Simulation summary

WMo₂, (001) film, approx. thickness: 13 Å, orientation: {110} (parent cubic basis) / PBEsol / lattice constant a: 3.138 Å / lattice constant b: 4.439 Å / mean nearest-neighbour distance: 2.669 Å / distance between the outermost atomic planes: 10.94 Å
HfZr₅N₆ (Pmmm), point defect O(N) (site 4 of 4), 1-in-12 replacement / PBEsol / lattice constant a: 3.210 Å / lattice constant b: 4.538 Å / lattice parameter c: 9.659 Å / avg. dopant–NN distance (6 neighbors): 2.344 Å / volume change per atom: 0.078 %
wurtzite boron nitride, zinc-on-boron substitution, site fraction 1/18 / PBEsol / lattice constant a: 2.577 Å / lattice parameter c: 4.274 Å / avg. dopant–NN distance (4 neighbors): 1.835 Å / volume change per atom: 4.396 %
ordered In₀.₅Ga₀.₅Te (R3̄m), point defect Zn(In), 1-in-7 replacement / PBEsol / lattice constant a: 4.212 Å / lattice parameter c: 20.40 Å / avg. dopant–NN distance (6 neighbors): 2.897 Å / volume change per atom: -1.899 %
alpha-quartz SiO2 (P3221) / PBEsol / lattice constant a: 4.958 Å / lattice parameter c: 5.452 Å / crystal density: 2.579 g/cm3 / mean nearest-neighbour distance: 1.621 Å / average distance from Si to its 4 nearest neighbors: 1.623 Å; vs lab value: a = 4.914, c = 5.405 Å (α-quartz), density = 2.66 g/cm³ (quartz, specific gravity)
SnSi3C2Ge2 (Pmm2), Sb substituting for Ge (2-fold site), under +3% of biaxial strain in the (001) plane (on the ordered crystal's own axes), 1 in 8 / PBEsol / lattice constant a: 3.222 Å / lattice constant b: 8.071 Å / lattice parameter c: 5.368 Å / avg. dopant–NN distance (2 neighbors): 2.614 Å / volume change per atom: 1.490 %
ordered Sn₁.₅Ge₁.₅N₄ (Pm) / PBEsol / lattice constant a: 8.268 Å / lattice constant b: 3.241 Å / lattice parameter c: 8.449 Å / angle β between the conventional lattice vectors a and c: 118.6 degrees
MoReS2Te2 (Imm2) / r2SCAN / lattice constant a: 7.036 Å / lattice constant b: 7.355 Å / lattice parameter c: 10.29 Å
Al₄TeSe₂S (P3m1) / PBE+D3(BJ) / lattice constant a: 3.771 Å / lattice parameter c: 16.32 Å
CaCu₂O₃ (Pmmn), point defect Al(Cu), 1-in-8 replacement / PBE / lattice constant a: 4.347 Å / lattice constant b: 9.909 Å / lattice parameter c: 3.657 Å / avg. dopant–NN distance (4 neighbors): 1.818 Å / volume change per atom: 2.210 %
In₂BiTe₃, (10-10) film, approx. thickness: 8 Å, orientation: {211} (parent cubic basis) / PBEsol / lattice constant a: 4.414 Å / lattice constant b: 10.93 Å / mean nearest-neighbour distance: 2.993 Å / distance between the outermost atomic planes: 6.199 Å
MnCr₂S₄ (I4₁/amd), point defect Au(Mn), 1-in-4 replacement / PBEsol / lattice constant a: 6.973 Å / lattice parameter c: 9.892 Å / avg. dopant–NN distance (4 neighbors): 2.388 Å / volume change per atom: 0.427 %
RbAu4In2 (I4/mcm), Cs substituting for Rb, 1 in 4 / r2SCAN / lattice constant a: 9.010 Å / lattice parameter c: 8.286 Å / avg. dopant–NN distance (8 neighbors): 3.544 Å / volume change per atom: 1.252 %
Sn₃SSe₅ (Cm) / r²SCAN+D3(BJ) / lattice constant a: 14.03 Å / lattice constant b: 3.799 Å / lattice parameter c: 9.034 Å / crystal density: 5.600 g/cm3 / mean nearest-neighbour distance: 2.664 Å / angle β between the conventional lattice vectors a and c: 105.4 degrees
ordered Ge₁.₅Si₁.₅C (P3m1) / r2SCAN / lattice constant a: 3.544 Å / lattice parameter c: 11.85 Å
ordered SnS₁.₂₅Se₀.₇₅ (P3m1), point defect Al(Sn) (site 2 of 4), 1-in-12 replacement / PBE+D3(BJ) / lattice constant a: 3.721 Å / lattice parameter c: 23.01 Å / avg. dopant–NN distance (6 neighbors): 2.467 Å / volume change per atom: -3.111 %
TiCrCN (R3m) / PBE (remark: not the ground state) / lattice constant a: 3.006 Å / lattice parameter c: 14.34 Å
ordered CdSe₀.₅Te₀.₅ (P4̄m2), point defect Sb(Te), doped with 12.5% antimony / PBEsol / lattice constant a: 4.444 Å / lattice parameter c: 6.296 Å / avg. dopant–NN distance (4 neighbors): 2.732 Å / volume change per atom: -0.201 %
GeSn3 (P2/m) / LDA / lattice constant a: 7.678 Å / lattice constant b: 4.430 Å / lattice parameter c: 7.707 Å
Cd₂Zn₂S₃Te (P3m1) / PBEsol / lattice constant a: 4.036 Å / lattice parameter c: 13.56 Å / crystal density: 5.029 g/cm3 / mean nearest-neighbour distance: 2.438 Å / shortest interatomic distance d_min: 2.319 Å
Cd₄S₂SeTe (Pm) / r2SCAN / lattice constant a: 7.068 Å / lattice constant b: 4.326 Å / lattice parameter c: 7.484 Å / crystal density: 5.228 g/cm3 / mean nearest-neighbour distance: 2.598 Å / average distance from Cd to its 4 nearest neighbors: 2.653 Å
AuCrO2 (R-3m) / PBE / lattice constant a: 3.034 Å / lattice parameter c: 18.66 Å / crystal density: 9.408 g/cm3 / mean nearest-neighbour distance: 2.038 Å / shortest interatomic distance d_min: 2.006 Å
ZnCr₂S₄ (I4₁/amd), point defect Ga(Zn), 1-in-4 replacement / PBE / lattice constant a: 7.088 Å / lattice parameter c: 10.02 Å / avg. dopant–NN distance (4 neighbors): 2.353 Å / volume change per atom: -0.381 %
CaF₂ (Fm3̄m) / r2SCAN / lattice constant a: 5.451 Å; vs lab value: a = 5.451 Å (100 K, diffraction)